First-principles data

compound	space group	system	method	result	observed
ZrNi2In5	I4/mmm	-	DFT (r2SCAN)	energy of formation -0.23 eV/atom	-
LiCmMo2O8	I-4, No. 82	-	DFT (r2SCAN)	hole mass (in the ab plane) 13 m_e; hole mass (along c) 36 m_e	-
Zn2Rh4ZrHf	P4/mmm, No. 123	-	DFT (r2SCAN)	unscreened plasma energy of free electrons 2.98 eV; lowest plasmon 14.81 eV; plasmonic quality −ε1/ε2 at 633 nm 0.38; sunlight absorbed by an opaque piece 44 %; daylight through a 10 nm film 40 %; width of hyperbolic range 0.00 eV	-
IrCr3Nb2	P63/mmc, No. 194	-	DFT (r2SCAN)	interband ε2 (0.5 eV) 114; interband ε2 (0.75 eV) 74; interband ε2 (1 eV) 53; interband ε2 (1.25 eV) 44; interband ε2 (1.5 eV) 41; interband ε2 (2 eV) 31	-
GaFe3Ta2	P63/mmc, No. 194	-	DFT (r2SCAN)	nearest neighbours (Fe–Fe) 2.34 Å; nearest neighbours (Fe–Ga) 2.48 Å; nearest neighbours (Ta–Ga) 2.84 Å	-
C11H4O3S2	P21, No. 4	-	r2SCAN+rVV10	energy above hull 327 meV/atom; cohesive energy 5.54 eV/atom; density 1.77 g/cm³	-
Ni2S	Cmc21, No. 36	-	DFT (r2SCAN)	field gradient Vzz (S) -2.24 ×10²¹ V/m²; field gradient's asymmetry (S) 0.24; quadrupole coupling size (S) 3.75 MHz; highest NQR line (S) 1.89 MHz	-
Sc3CSb	Pm-3m, No. 221	-	DFT (r2SCAN)	electrons per atom (filled shells, Sb 5p) 4.0; band centre from the Fermi level (filled shells, Sb 5p) -3.97 eV	-
C2H9Ag2N2S3Sb	Pc	-	r2SCAN+rVV10	elastic constant (C46) -2.9 GPa	-
Pb3La5S	P63/mcm, No. 193	-	DFT (r2SCAN)	volume 32.2 Å³/atom	-
Ni2SiO4	Pnma	-	r2SCAN+U	net moment 0.00 μB/atom	-
C4H14F6N8S2Si	P-1, No. 2	-	r2SCAN+rVV10	volume 9.5 Å³/atom	volume = 9.86 Å³/atom (100 K, diffraction)
Al9PdSr	P63/mmc, No. 194	-	DFT (r2SCAN)	width of hyperbolic range 0.00 eV; mean interband ε2 from 800 to 2500 nm 61	-
CdMgK2Sb2	P-4m2, No. 115	-	r2SCAN with spin–orbit coupling	valence spin splitting 0.00 meV; conduction spin splitting 0.00 meV; conduction spin splitting coefficient α 0.14 eV Å	-
GaIn4Ba5	P4/mmm, No. 123	-	DFT (r2SCAN)	nearest neighbours (Ba–Ga) 3.60 Å; nearest neighbours (Ba–In) 3.70 Å	-
Al5Ga3Sr2	Ibam, No. 72	-	DFT (r2SCAN)	nearest neighbours (Ga–Al) 2.56 Å; nearest neighbours (Sr–Ga) 3.33 Å	-
IrNdBa2O6	Fm-3m, No. 225	-	DFT (r2SCAN)	wavelength (dip in reflectance) 400 nm; reflectance (dip in reflectance) 9 %	-
C8H24MnN2Se10Sn4	I-4, No. 82	tin-119 Mössbauer spectra	r2SCAN+rVV10	isomer shift against CaSnO3 or SnO2 (Sn) 1.55 mm/s; quadrupole splitting (Sn) 0.61 mm/s; field gradient Vzz (Sn) -7.24 ×10²¹ V/m²; field gradient's asymmetry (Sn) 0.31	-
RbCoSbF6	P3	-	r2SCAN+U	volume 17.1 Å³/atom	-
GaSr2Br	P21/m, No. 11	-	r2SCAN+rVV10	interband ε2 (0.5 eV) 9.3; interband ε2 (0.75 eV) 13; interband ε2 (1 eV) 14; interband ε2 (1.25 eV) 15; interband ε2 (1.5 eV) 14; interband ε2 (2 eV) 12	-
YLa2Rb3S6	C2/m, No. 12	-	DFT (r2SCAN)	r2SCAN gap without the coupling 2.88 eV	-
MnAg2Rb3Cl9	P-3m1, No. 164	-	hybrid DFT (HSE06)	calculated band gap 0.00 eV	-
Ir2ScSiB	I4mm, No. 107	-	DFT (r2SCAN)	absorption of a small sphere in water (400 to 700 nm) 17 μm²/μm³; absorption of a small sphere in water (700 to 1350 nm) 6.6 μm²/μm³	-
Cr9Mn3S16	R3m, No. 160	-	DFT (r2SCAN)	states at the Fermi level per eV per atom of its element (Mn 3d) 0.039; states at the Fermi level per eV per atom of its element (Cr 3d) 0.24; states at the Fermi level per eV per atom of its element (S 3p) 0.079	-